Computed values

We ran rev-vdW-DF2 on matlockite-type BiIO (remark: without LO-TO splitting) and found that its top optical phonon is 425 cm⁻¹. When trigonal In2S6Zn3 (P3m1) is calculated with LAK, the energy of formation is -0.90 eV per atom. When triclinic B4K2O7 (P-1) (structure from r2SCAN relaxation) is calculated with diffusion Monte Carlo, the cohesive energy is 6.07 eV per atom. We ran SCAN on orthorhombic Cu2Y (Imma) and found that its bulk modulus is 89 GPa. We ran HSEsol on half-Heusler CoSbZr and found that its lattice constant a is 5.982 Å. When CoSbZr (F-43m) is measured, a = 6.068 Å (MgAgAs type (half-Heusler)). We ran r²SCAN-L on rhombohedral AsI3 (R-3) and found that its lattice constant a is 7.337 Å and its lattice constant c is 21.616 Å. Experiment gives it a = 7.215, c = 21.468 Å. We ran DFT (PBE) on FeSi-type ReSi and found that its energy of formation is -0.28 eV per atom. In experiments on it, the formation enthalpy is -52.7 kJ/mol, or -0.273 eV/atom (298 K). We ran PBE+D3 on AlF6LiSr (LiSAF) and found that its isotropic shear modulus is 30.8 GPa, its isotropic Young's modulus is 79.2 GPa, its isotropic Poisson's ratio is 0.287, its elastic constant C11 is 101 GPa, its elastic constant C12 is 38.1 GPa and its elastic constant C13 is 45.3 GPa. Measurements on AlF6LiSr (P-31c) find a Young's modulus of 109 GPa (trigonal, 300 K). When La4FeSb2Se10 (Pbcm) (on the r2SCAN+rVV10 structure) is calculated with PBE0, the calculated least direct gap is 2.41 eV. We ran revPBE+D3 on monoclinic Al3H3Mn2O14Si3 (P2_1/m) (remark: D3 may have made this false) and found that its energy of formation is -2.31 eV per atom. We ran r2SCAN meta-GGA on AlB2-type CrB2 (P6/mmm) and found that its elastic constant C33 is 400 GPa, its elastic constant C44 is 146 GPa and its elastic constant C66 is 263 GPa. In experiments on it, the C33 is 343.3 GPa (single crystal, 300 K, rectangular parallelepiped resonance), the C44 is 143.1 GPa (single crystal, 300 K, rectangular parallelepiped resonance) and the C66 is 233.2 GPa (single crystal, 300 K, rectangular parallelepiped resonance). We ran revPBE on orthorhombic C3Fe7 (Pnma) and found that its lattice constant a is 4.541 Å, its lattice constant b is 6.892 Å and its lattice constant c is 11.795 Å. When C3Fe7 (Pnma) is measured, a = 4.537, b = 6.892, c = 11.913 Å (diffraction, on the paper's own axes). We ran rVV10 on gamma-tungsten oxide (O49W18) and found that its net moment is 0.00 μB per atom. We ran HSE06+D3 on tetragonal F4LiLu (I4_1/a) and found that its volume is 11.3 Å³ per atom. We ran revPBE+D3 on cotunnite-type BaI2 and found that its volume is 41.2 Å³ per atom. Measurements on it find a volume of 42.18 Å³/atom (diffraction). When orthorhombic Na2S6Sn2Zn (Fdd2) is calculated with r²SCAN+D4, the volume is 25.4 Å³ per atom. When it is measured, the volume is 25.28 Å³/atom (293 K, diffraction). When hexagonal CdSe is calculated with HSE06 hybrid DFT, the calculated band gap is 1.52 eV. When CdSe (P63mc) is measured, the band gap is 1.75 eV (n-type). When antifluorite Na2Te is calculated with BLYP, the volume is 34.0 Å³ per atom. Measurements on it find a volume of 32.42 Å³/atom (diffraction). We ran DFT-LDA on rhombohedral BiI3 (R-3) and found that its lattice constant a is 7.408 Å and its lattice constant c is 20.034 Å. In experiments on it, a = 7.522, c = 20.73 Å (trigonal, D0_5 type). When Mn2SiO4 (Pnma) is calculated with optB88-vdW, the isotropic shear modulus is 43.4 GPa, the isotropic Young's modulus is 116 GPa, the isotropic Poisson's ratio is 0.341, the elastic constant C11 is 151 GPa, the elastic constant C12 is 88.6 GPa and the elastic constant C13 is 81.6 GPa. In experiments on it, the shear modulus is 54 GPa (olivine, single crystal, 298 K, isotropic average) and the Poisson's ratio is 0.32 (single crystal, 295 K, Brillouin spectroscopy). We ran PBE+D3 on cubic B6Nd (Pm-3m) and found that its isotropic shear modulus is 115 GPa, its isotropic Young's modulus is 284 GPa, its isotropic Poisson's ratio is 0.239, its elastic constant C11 is 482 GPa, its elastic constant C12 is 31.5 GPa and its elastic constant C13 is 31.5 GPa. In experiments on B6Nd (Pm-3m), the C11 is 469 GPa (single crystal, 200 K, ultrasonic) and the C12 is 73 GPa (single crystal, 200 K, ultrasonic). When PbCuAsS3 (Pmn21) (on the r2SCAN structure) is calculated with B3LYP, the calculated least direct gap is 2.09 eV. Measurements on PbCuAsS3 (Pmn21) find a band gap of 1.31 eV (orthorhombic). When NaCl-type LuN is calculated with BEEF-vdW, the energy of formation is -1.72 eV per atom. In the lab, it shows a formation enthalpy of -72.2 kcal/mol (NaCl type). When orthorhombic N5Ta3 is calculated with r²SCAN0 (remark: without LO-TO splitting), the top optical phonon is 930 cm⁻¹. Experimentally, N5Ta3 (orthorhombic N5Ta3, Cmcm) has a highest zone-centre phonon of 910 cm⁻¹ (film, 300 K, Raman spectroscopy).